Crystal & Space group & Case & observed & Method & Remark & Result \\
\hline
GeSi3 & R3m & - & - & HSEsol & - & theoretical lowest direct bandgap 1.772 eV \\
ZrSi$_{4}$Ge$_{5}$ & Imm2 & - & - & PBEsol & - & density 4.144 g/cc; average nearest-neighbor distance 2.421 Å; a 3.925 Å; lattice parameter b 3.943 Å; unit-cell parameter c 29.34 Å; mean bond length between the Zr site and its 4 nearest neighbours 2.649 Å \\
ZrSSe & - & sheet, -1.6% biaxial strain in its plane & - & PBEsol & - & orientationally averaged effective hole mass (harmonic average) 0.183 m₀; elastic strain energy 5.893 meV per atom; avg. in-plane σ$_{2D}$ (tension > 0) -1.507 N/m \\
Hf$_{2}$TaNi$_{2}$Si$_{3}$ & Cm & - & - & PBEsol & - & average volume per atom 14.4 A^3/atom \\
Ge$_{2}$Ga$_{2}$Te$_{5}$ & P$\bar{3}$m1 & (0001) biaxial strain, ε = -2.4% & - & LDA & - & average volume per atom 25.2 A^3/atom \\
TiZr$_{2}$VN$_{4}$ & P4mm & - & - & PBE & - & formation energy from the elements -1.49 eV per atom \\
Ni$_{7}$Au & P4/mmm & - & - & SevenNet-l3i5 (machine-learned potential) & - & C$_{44}$ 98.68 GPa \\
PdNi3GeSi3 & Pm & at 16 GPa & - & PBE & - & D(E) averaged from about 0.2 eV below to about 0.2 eV above E$_{F}$ 0.295 states/eV per atom \\
Pb$_{2}$TiSnO$_{6}$ & R3m & - & - & PBEsol & - & average volume per atom 12.9 A^3/atom \\
ordered Cd$_{0.75}$Hg$_{0.25}$Se & Pm & - & - & PBEsol & - & average volume per atom 28.4 A^3/atom \\
TiSi$_{2}$O$_{6}$ & C222 & - & - & RPBE & - & orientationally averaged effective hole mass (harmonic average) 2.182 m₀ \\
ordered Sc$_{0.5}$In$_{0.5}$N & Pmmn & - & - & PBE & without LO-TO splitting & maximum zone-center phonon frequency (no LO-TO splitting) 550 cm⁻¹ \\
TiSiC2 & P63mc & -1% biaxial strain in the (0001) plane & - & PBE & - & average volume per atom 11.7 A^3/atom \\
ZrMoCl$_{4}$ & P2/m & - & - & rev-vdW-DF2 & - & formation energy from the elements -1.28 eV per atom \\
yttrium orthoscandate & P3m1 & - & - & PBE+D3(BJ) & - & lowest optical-branch frequency at the BZ center (negative for an imaginary mode) 155.4 cm⁻¹; relative permittivity ε$_{r}$ (electronic contribution, averaged over directions) 4.774; static refractive index n(0) averaged over directions 2.185; refractive index difference n$_{e}$ − n$_{o}$ -0.069 \\
Ga$_{5}$Al$_{2}$P$_{2}$As$_{5}$ & R3m & - & - & LDA & - & formation energy from the elements -0.40 eV per atom \\
B2 MgAu & - & under an applied pressure of 8 GPa & MgAu (Pm-3m) at ambient pressure: volume = 17.31 Å³/atom (diffraction) & EAM (force field) & - & average volume per atom 17.8 A^3/atom \\
cubic perovskite lead metastannate & - & - & PbSnO3 (Fd-3m): band gap = 2.8 eV (powder, UV-vis diffuse reflectance) & GW (G0W0@PBE) & - & theoretical lowest direct bandgap 3.886 eV \\
ZrSiC$_{2}$ & P3m1 & (0001) biaxial strain, ε = +2% & - & PBE & - & average volume per atom 13.8 A^3/atom \\
TaPt$_{7}$Si$_{8}$ & Pm & - & - & r2SCAN & - & formation energy from the elements -0.63 eV per atom \\
RuZrMo$_{4}$N$_{6}$ & P3m1 & - & - & PBE & - & density 8.765 g/cc; average nearest-neighbor distance 2.158 Å; a 2.909 Å; unit-cell parameter c 17.06 Å; mean bond length between the Ru site and its 6 nearest neighbours 2.168 Å \\
elemental sulfur & P3$_{2}$21 & under an applied pressure of 4.5 GPa & - & SCAN & - & electron band mass 0.82 m₀ \\
GST-124 & R$\bar{3}$m & +2% uniaxial strain parallel to [1$\bar{1}$00] & - & SevenNet-l3i5 (machine-learned potential) & - & elastic strain energy 0.345 meV per atom; σ (uniaxial, tension positive) 0.247 GPa \\
ZrTaSe$_{2}$Te$_{2}$ & P$\bar{6}$m2 & - & - & PBE & doubtful: it includes the strain energy of another functional's geometry & formation energy from the elements -0.79 eV per atom \\
B2 NbRu & Pm$\bar{3}$m & - & - & vdW-DF-cx & - & D(E) averaged from about 0.2 eV below to about 0.2 eV above E$_{F}$ 1.553 states/eV per atom; Fermi-surface average of v$_{F}$ 3.164 10⁵ m/s \\
alpha-beryllium dichloride & - & (001) biaxial strain, ε = +3.6% & - & r2SCAN+D3(BJ) & - & theoretical lowest direct bandgap 7.523 eV \\
SnGe$_{3}$Si$_{2}$N$_{8}$ & Pm & -0.5% uniaxial strain parallel to [100] & - & PBEsol & - & average volume per atom 12.2 A^3/atom \\
zirconium(IV) oxide & P4$_{2}$/nmc & +2% [100] uniaxial strain, lateral dimensions fixed & unstrained ZrO2 (tetragonal, P42/nmc): band gap = 5.8 eV & HSE06@PBE & - & theoretical band-gap energy 5.91 eV \\
Hf$_{3}$CN$_{2}$ & P6$_{3}$22 & (0001) biaxial strain, ε = +1.6% & - & PBE & - & D(E) averaged from about 0.4 eV below to about 0.4 eV above E$_{F}$ 0.285 states/eV per atom \\
MnNiZnSn & P4mm & - & - & rSCAN & doubtful: it includes the strain energy of another functional's geometry & formation energy from the elements -0.02 eV per atom \\
gahnite (zinc aluminate) & - & ε$_{biax}$ = +3% in the (001) plane, all other strains zero & unstrained ZnAl2O4 (Fd-3m): static permittivity = 8.5 (ceramic, at 12.3 GHz) & PBE & - & static dielectric constant 10.8 \\
FeRuCo$_{6}$Si$_{8}$ & R3 & - & - & PBEsol & - & density 6.982 g/cc; average nearest-neighbor distance 2.288 Å; a 6.274 Å; unit-cell parameter c 15.39 Å; mean bond length between the Ru site and its 13 nearest neighbours 2.575 Å \\